Formula & Symmetry & System & Method & Result & experiment \\
\hline
cubic lanthanum dihydride & - & - & PET-OMat-S (machine-learned potential) & bulk modulus 62 GPa & bulk modulus = 66.7 GPa (at room temperature, by high-pressure x-ray diffraction) \\
WZr$_3$N$_4$ & Pm$\bar{3}$m & - & PET-OMat-S (machine-learned potential) & longitudinal speed of sound in a polycrystal 6.657 km/s; transverse speed of sound in a polycrystal 3.433 km/s; elastic Debye temperature 505.3 K & - \\
rock-salt CaO & Fm-3m & -1.5% uniaxial strain along [001] & DFT (PBE) & energy relative to the unstrained cell 1.829 meV/atom; uniaxial stress, positive in tension -2.817 GPa & - \\
Al & Fm-3m & - & WC & density of states within about 0.2 eV of the Fermi level 0.403 states/eV per atom; mean Fermi velocity 14.17 10⁵ m/s; Drude plasma energy (mean over directions) 12.45 eV; resistivity times mean free path, ρλ (mean over directions) 5.008 10⁻¹⁶ Ω m² & plasma energy = 15.2 eV (from fit of measured dielectric function to free-electron model, optical), product of resistivity and mean free path = 7.6 10⁻¹⁶ Ω m² (single crystal, by Fuchs' model, residual resistivity against thickness) \\
ε-iron monosilicide & - & - & DFT (LDA) & volume 10.5 Å³ per atom & - \\
HgZnSSe & R3m & - & PET-OMAD-S (machine-learned potential) & elastic constant C44 19.55 GPa; Poisson's ratio (Hill average) 0.341; longitudinal speed of sound in a polycrystal 3.612 km/s; transverse speed of sound in a polycrystal 1.776 km/s; elastic Debye temperature 206.7 K & - \\
NaSbSe$_2$ & R$\bar{3}$m & - & PBEsol on HSE06 bands with spin–orbit coupling & electron mobility at 300 K (mean over directions) 184.1 cm²/(V s); electron mobility at 300 K (in the basal plane) 242.8 cm²/(V s); electron mobility at 300 K (along c) 66.46 cm²/(V s) & - \\
Zn$_2$CdSSe$_2$ & I$\bar{4}$m2 & - & DFT (PBEsol) & bulk modulus 64 GPa & - \\
potassium iodide & Fm$\bar{3}$m & under 4 GPa & DFT (PBEsol) & lattice constant a 6.563 Å; density 3.901 g/cm³; mean distance to the nearest neighbour 3.281 Å; shortest distance from K to its first shell of neighbours 3.281 Å; longest distance from K to its first shell of neighbours 3.281 Å; change in volume -18.12 % & KI (Fm-3m) at ambient pressure: a = 7.07 Å; KI (NaCl type, Fm-3m) at ambient pressure: density = 3.12 g/cm³ \\
Be$_2$MgP$_2$ & P$\bar{3}$m1 & - & LAK & volume 14.2 Å³ per atom & - \\
lithium fluoride & - & - & GW (G₀W₀@PBEsol) & calculated band gap 13.55 eV & band gap = 13.6 eV (direct, at zone centre) \\
wurtzite boron monophosphide & P6$_3$mc & - & hybrid DFT (HSE06) & calculated band gap 1.70 eV & BP (adamantine, F-43m): band gap = 2.0 eV (300 K) \\